Mg2C (space group Fm-3m), +2% uniaxial strain along [111] | DFT-HSE06 | lattice constant a: 5.431 Å | volumetric mass density: 2.515 g cm⁻³ | average nearest-neighbor distance: 2.337 Å | shortest C–neighbor distance in the first coordination shell: 2.337 Å | distance from C to its farthest first-shell neighbor: 2.394 Å | strain averaged over the two transverse directions: -0.482 %; vs expt.: unstrained Mg2C (cubic, Fm-3m): density 2.503 g/cm³
monoclinic ordered Si1.5Ge0.5C3 (space group Cm), ε_[100] = -1.2%, uniaxial | DFT-HSE06 | calculated energy band gap: 1.25 eV
PdAg3Au3In5 (space group P3m1) | SG4 | average DOS within approximately ±0.4 eV of the Fermi level: 0.394 states/eV per atom
rhombohedral SnGeSeTe (space group R-3m), R-3m ordering, 38% unlike pairs | SOGGA (remark: doubtful: it includes the strain energy of another functional's geometry) | total energy with respect to the R-3m configuration with 25% unlike-atom pairs: 0.084 meV per atom
trigonal NiTl2F6 (space group P-3m1) | DFT-r2SCAN | volumetric mass density: 7.394 g cm⁻³ | average nearest-neighbor distance: 2.031 Å | lattice constant a: 5.689 Å | c: 4.659 Å | average distance from the Ni site to its 6 nearest neighbors: 1.804 Å
L11 AgSbTe2 | DFT-PBEsol | bulk elastic modulus: 61 GPa; vs expt.: AgSbTe2 (rocksalt (B1), disordered Ag/Sb, Fm-3m): bulk modulus 45 GPa (powder, 300 K, high-pressure X-ray diffraction)
rhombohedral ZnLa2PbO6 (space group R-3) | MACE-MPA-0 (machine-learned potential) | cell volume per atom: 14.2 Å3/atom
hexagonal CaCuAs (space group P-6m2) | DFT-r2SCAN | bulk elastic modulus: 70 GPa
tetragonal NaCd2InSe4 (space group I-42m) | PET-OMAD-S+D3(BJ) (machine-learned potential) | formation energy per atom: -0.59 eV per atom
tetragonal RuCu3Al (space group I4mm) | SevenNet-l3i5 (machine-learned potential) | lowest Γ-point phonon frequency excluding acoustic modes (imaginary reported as negative): 118.8 cm-1
trigonal KInMo2O8 (space group P-3m1), in the unit cell of RbInMo2O8 | DFT (LDA) | calculated energy band gap: 4.02 eV
BaTiO3 (space group P3m1) | DFT-PBEsol | volumetric mass density: 5.742 g cm⁻³ | average nearest-neighbor distance: 2.109 Å | lattice constant a: 3.550 Å | c: 6.178 Å | average distance from the O site to the atoms in its nearest-neighbour shell: 2.346 Å; vs expt.: BaTiO3 (perovskite, P4mm): density 6.02 g/cm³